DFT results

PET-MAD-S 1.6 (machine-learned potential) predicts that the (110) surface of YHg (Pm-3m) (15.6 Å film) has a surface energy γ of 1.06 J/m².

DFT (r2SCAN) predicts that the (010) surface of InGaS2Te (Imm2) (7.5-Å-thick slab) has an ionization energy of 5.38 eV.

DFT (PBEsol) predicts that NbMnSi (P-62m) has an a-axis lattice constant of 6.366 Å and a cell parameter along the c axis of 3.435 Å. When NbMnSi (P-62m) is measured, a = 6.416, c = 3.553 Å (diffraction).

DFT (PBE) gives the (100) surface of SnMgO2 (P4/nmm) (6.2-Å-thick slab) an ionization energy of 5.50 eV.

DFT (PBEsol) predicts that CdInGaS4 (Ama2) has an average volume per atom of 24.0 Å³/atom. Experimentally, CdInGaS4 (P3m1) has a volume of 24.13 Å³/atom (diffraction).

hybrid DFT (HSE06) predicts that an Al atom occupying a Ge lattice site (Al_Ge) (site 1 of 3) in ordered Ge1.5Sn1.5N4 (Pm) (1-in-6 replacement) (remark: doubtful) has a total spin magnetic moment of the cell of 1 μB.

DFT (r2SCAN) gives ZrMoSe2Te2 (Pm) (remark: doubtful: it includes the strain energy of another functional's geometry) an E_f of -0.72 eV per atom.

HSE06@PBE predicts that ordered W0.5Mo0.5Se2 (Pmma) has a calculated bandgap energy of 1.19 eV. Measurements on W0.5Mo0.5Se2 (monolayer, P63/mmc) find an optical gap of 1.63 eV (monolayer, 12 K, photoluminescence).

DFT (PBE) gives breithauptite (NiSb) an average volume per atom of 17.9 Å³/atom. Experiment gives NiSb (P63/mmc) a volume of 17.28 Å³/atom (diffraction).

DFT (LDA) gives a two-dimensional crystal of ZrSSe (P3m1) (3-layer slab) (remark: doubtful) an electron affinity χ of 5.45 eV.

PBEsol+D3 predicts that a two-dimensional crystal of alpha-MgCl2 (R-3m) (thickness 1 layer) has a calculated bandgap energy of 6.33 eV. Experimentally, bulk MgCl2 (R-3m) has a band gap of 9.2 eV.

hybrid DFT (HSE06) predicts that a neutral As interstitial in InGaAs2 (P3m1) (36-atom cell) has a maximum atom-resolved spin moment of 0.159 μB.